First-principles data

AlGa2As3 (space group P3m1), under biaxial strain of +3.6% in the (0001) plane, other dimensions fixed; DFT (PBEsol) (remark: without LO-TO splitting); highest optical phonon frequency at Γ: 352 cm⁻¹
Ca2BiSb2 (space group Immm), +2.4% biaxial strain in the (100) plane; PET-MAD-S 1.6 (machine-learned potential) (remark: without LO-TO splitting); highest optical phonon frequency at Γ: 167 cm⁻¹
NOClF4 (space group I4cm), pressurized to 3 GPa; HSE06+D3 (remark: without LO-TO splitting); highest optical phonon frequency at Γ: 2447 cm⁻¹
Rb2AsCl5 (space group I4mm), at the lattice parameters of Rb2AsBr5; DFT (PBEsol) (remark: without LO-TO splitting); highest optical phonon frequency at Γ: 363 cm⁻¹
CdPb4STe4 (space group R-3m), uniaxially strained by +3% along [1-100], zero transverse strain; MACE-MPA-0 (machine-learned potential) (remark: without LO-TO splitting); highest optical phonon frequency at Γ: 205 cm⁻¹
Sn2Ge3SiN8 (space group R3m), -0.75% uniaxial strain parallel to [0001]; DFT (r2SCAN) (remark: without LO-TO splitting); highest optical phonon frequency at Γ: 911 cm⁻¹
GaV (space group Cmmm); DFT (r2SCAN) (remark: without LO-TO splitting); highest optical phonon frequency at Γ: 294 cm⁻¹
Mg2NaRbAs2 (space group P4mm); DFT (r2SCAN) (remark: without LO-TO splitting); highest optical phonon frequency at Γ: 305 cm⁻¹
LiO2Cl (space group Cmcm), pressurized to 3 GPa; DFT (LDA) (remark: without LO-TO splitting); highest optical phonon frequency at Γ: 826 cm⁻¹
SnMnMg (space group P4/nmm); hybrid DFT (HSE06) (remark: without LO-TO splitting); highest optical phonon frequency at Γ: 222 cm⁻¹
TiGe (space group P4/mmm); hybrid DFT (HSE06) (remark: without LO-TO splitting); highest optical phonon frequency at Γ: 290 cm⁻¹
ordered ZnSe0.125Te0.875 (space group P3m1), (10-10) biaxial strain, ε = -1%; PET-OMAD-S (machine-learned potential) (remark: without LO-TO splitting); highest optical phonon frequency at Γ: 222 cm⁻¹
IrTi (space group Cmcm); MACE-MPA-0 (machine-learned potential) (remark: without LO-TO splitting); highest optical phonon frequency at Γ: 287 cm⁻¹
LiO (space group P42/mnm); DFT (PBEsol) (remark: without LO-TO splitting); highest optical phonon frequency at Γ: 880 cm⁻¹; vs expt.: LiO (P63/mmc): highest zone-centre phonon = 790 cm⁻¹ (powder, Raman)
Pb4CdS5 (space group Immm); PET-OMAD-S (machine-learned potential) (remark: without LO-TO splitting); highest optical phonon frequency at Γ: 233 cm⁻¹
ZnTeO4 (space group P2/c), +2.4% biaxial strain in the (010) plane; DFT (PBEsol) (remark: without LO-TO splitting); highest optical phonon frequency at Γ: 725 cm⁻¹
ordered Mg0.25Hg0.75Te (space group P-4m2); WC (remark: without LO-TO splitting); highest optical phonon frequency at Γ: 274 cm⁻¹
Cu8Ag (space group I4/mmm); DFT (PBEsol) (remark: without LO-TO splitting); highest optical phonon frequency at Γ: 256 cm⁻¹
AgH2N (space group P-421m); DFT (LDA) (remark: without LO-TO splitting); highest optical phonon frequency at Γ: 3173 cm⁻¹
VSSe (space group P3m1); r²SCAN+D3(BJ) (remark: without LO-TO splitting); highest optical phonon frequency at Γ: 426 cm⁻¹
Ir2WV (space group Cmmm); SevenNet-0 (machine-learned potential) (remark: without LO-TO splitting); highest optical phonon frequency at Γ: 184 cm⁻¹
EuSi2 (space group P6/mmm); hybrid DFT (HSE06) (remark: not the ground state; doubtful: it relaxed to a cell whose proportions differ from the given one's by over 8%; without LO-TO splitting); highest optical phonon frequency at Γ: 450 cm⁻¹
PdAu (space group I41/amd), at the lattice parameters of AuCu; PET-MAD-S 1.6 (machine-learned potential) (remark: without LO-TO splitting); highest optical phonon frequency at Γ: 217 cm⁻¹
IrAsS (space group P213), on the lattice of IrSbS; DFT (PBEsol) (remark: without LO-TO splitting); highest optical phonon frequency at Γ: 324 cm⁻¹